Computed values

compound	symmetry	case	theory	average volume per atom [Å³ per atom]	measured
B5AlP5As	No. 156	+1.5% uniaxial strain along [11-20]	GFN1-xTB (tight binding)	13.7	-
BiLaRb2S4	No. 10	at 2 GPa	hybrid DFT (HSE06)	28.4	-
B7NAs6	I-4m2	-	DFT-PBEsol	12.4	-
NbLiO3	No. 12	-	DFT (r2SCAN)	11.8	NbLiO3 (R3c): volume = 10.62 Å³/atom (293 K, diffraction)